Simulation summary

compound; symmetry; system; method; V/N [Å³/atom]; experiment
lanthanum copper oxyselenide; P4/nmm, tetragonal; +1% (001) biaxial strain; PET-MAD-S 1.6 (machine-learned potential); 18.2; unstrained LaCuOSe (P4/nmm): volume = 18.19 Å³/atom (diffraction)
ordered SnS₁.₅Se₀.₅; Imm2, orthorhombic; under uniaxial strain of +1.2% in the [100] direction; r2SCAN; 24.7; -
rutile germanium oxide; P4₂/mnm, tetragonal; -; PBEsol; 9.5; volume = 9.22 Å³/atom (diffraction)
orthorhombic BaI2; Pnma; -; MACE-MPA-0+D3(BJ) (machine-learned potential); 41.6; volume = 42.18 Å³/atom (diffraction)
Fe2CoCu; Cmcm; -; PBEsol; 11.0; -
AgLiS; Cmcm, orthorhombic; -; LDA; 17.1; -
W₃Mo₃B₂P₂; Amm2, orthorhombic; -1% (001) biaxial strain; PET-MAD-S 1.6 (machine-learned potential); 12.6; -
In₂GaAs₃; Cm, monoclinic; -; MACE-MPA-0 (machine-learned potential); 27.8; -
zinc-blende gallium(III) nitride; F4̄3m, cubic; under uniaxial strain of +1.5% in the [001] direction; PBE; 11.8; unstrained GaN (P63mc): volume = 11.52 Å³/atom (diffraction)
TmPrFe₄Co₁₃; R3m, rhombohedral; -; PBE; 13.0; -
Ba2Hf7S16; R-3; -; SevenNet-l3i5+D3(BJ) (machine-learned potential); 22.2; -
MoRu₃; P6₃/mmc, hexagonal; +3% (0001) biaxial strain; r2SCAN; 14.5; -
SnSSe; R3m, rhombohedral; -; PBE+D3(BJ); 22.6; -
Sr₂ZrTiO₆; Pmm2, orthorhombic; -; PBEsol; 13.1; -
ordered Si₂.₅Ge₀.₅N₄; Cc, monoclinic; +1% (001) biaxial strain; r2SCAN; 10.9; -
GaScIn₂N₄; Cm, monoclinic; -; LAK; 11.9; -
cobalt monoaluminide; R3̄m, rhombohedral; -; MEAM (force field); 13.3; -
Fe₃Co₂Pd₂; R3m, rhombohedral; -; SevenNet-0 (machine-learned potential); 13.2; -
palladium monoselenide; Fm3̄m, cubic; -; MACE-MPA-0 (machine-learned potential); 18.8; PdSe (P42/mbc): volume = 19.50 Å³/atom (153 K, diffraction)
hexagonal nickel(II) selenide; -; -; PBE; 15.5; volume = 15.55 Å³/atom (diffraction)
tungstic oxide; Cmcm, orthorhombic; -; PET-OMAD-S (machine-learned potential); 14.0; WO3 (P21/c): volume = 13.24 Å³/atom (diffraction)
In₂GaAlS₆; R3, rhombohedral; R3 ordered phase, 62% dissimilar pairs; PET-OMAD-S (machine-learned potential); 19.7; -
beta-tin Ge; I41/amd; -; PET-MAD-S 1.6 (machine-learned potential); 18.7; Ge (Fd-3m): volume = 22.63 Å³/atom (diffraction)
NbCoSi; Pnma, orthorhombic; -; PBE; 13.5; -